r²SCAN gives Nb_Hf in hafnium tungsten silicide (HfWSi) (space group Pnma, No. 62) (substitution level 1/8) a unit cell dimension a of 6.885 angstrom, a unit-cell edge length b of 3.492 angstrom, a unit-cell parameter c of 8.138 angstrom, a mean distance between the dopant and its 9 nearest neighbours of 2.855 angstrom and a relative change in mean atomic volume of -0.700 %. r²SCAN gives a Pd8As2P(100) slab (space group C2/m, No. 12) (20.2 Å thick film) an electronic DOS in a window of about ±0.2 eV centered on the Fermi energy of 0.378 states/eV per atom. GGA-PBEsol predicts that neutral V_F (site 3 of 3) in scandium indium chromium fluoride (ScInCrF6) (space group C2, No. 5) (supercell size: 27 atoms) has a net spin magnetisation per cell of 13 Bohr magnetons and a maximum local spin moment of 3.434 Bohr magnetons. GGA-PBEsol predicts that Ru5Ir4 intermetallic (space group I4/mmm, No. 139) has a bulk elastic modulus of 366 GPa. GGA-PBEsol predicts that neutral Ge_Co in iron cobalt germanide (Fe6CoGe) (space group P4/mmm, No. 123) (32-atom simulation cell, with respect to the elemental phases) has a defect formation energy of -0.67 eV. HSE06 predicts that RhAsSe (space group P213, No. 198) has a cell volume per atom of 17.4 A^3/atom. GGA-PBEsol predicts that the (10-10) surface of Mg3Y3Zn2Al (space group P-62m) (6.6 Å film) has a work function of 3.24 eV. HSE06 predicts that MnFe3Co2SnSi (space group P-4m2, No. 115) (remark: doubtful: the cell isn't fully relaxed) has a magnetic moment per atom of 1.97 μB/atom. HSE06 predicts that neutral V_Br in cesium potassium chromium bromide (Cs2KCrBr6) (space group Fm-3m, No. 225) (30-atom simulation cell, with respect to the elemental phases) (remark: doubtful: it includes the strain energy of another functional's geometry) has a defect formation energy of 1.51 eV. HSE06 gives a Nowotny–Juza LiZnAs(110) slab (4.2 Å thick film) an average nearest-neighbor distance of 2.486 angstrom, a height difference between the highest and lowest nuclei in the film of 2.497 angstrom and a shortest interatomic contact of 2.429 angstrom. HSE06 gives the (010) surface plane of zirconium sulfide (Zr2S3) (space group C2/m, No. 12) (10.7 Å thick film) an electronic DOS in a window of about ±0.2 eV centered on the Fermi energy of 0.358 states/eV per atom. HSE06 predicts that Hf7Nb12Mo2W7C21 (space group P1, No. 1) (middle one of the dopant pairs) (remark: doubtful: it includes the strain energy of another functional's geometry) has an energy of the pair relative to the two isolated defects of 1.020 eV. HISS gives Cd_Zn in ZnAl intermetallic (space group P4/mmm, No. 123) (substitution level 1/16) an electronic DOS in a window of about ±0.4 eV centered on the Fermi energy of 0.282 states/eV per atom. HSE06 predicts that Mn_Hf in CdI2-type HfS2 (substitution level 1/9) has a theoretical largest energy gap near the Fermi level of 1.068 eV, a theoretical electronic gap between occupied and empty levels of 1.068 eV, a net spin magnetisation per cell of 3 Bohr magnetons and a maximum local spin moment of 3.488 Bohr magnetons. As measured, HfS2 (P-3m1) has a band gap of 2.06 eV (an indirect gap, at 20 K, by optical transmittance and thermoreflectance, on a single crystal). MVS gives the (100) surface plane of tantalum nickel silicide (TaNiSi) (space group Pnma, No. 62) (9.2 Å thick film) a work function of 4.98 eV. GGA-PBEsol predicts that V3IrRh intermetallic (space group Cmmm, No. 65) has an electronic DOS in a window of about ±0.4 eV centered on the Fermi energy of 0.985 states/eV per atom and a V3Rh2–V3Ir2 mixing energy (I4/mmm endmembers as reference) of -4.426 meV per atom.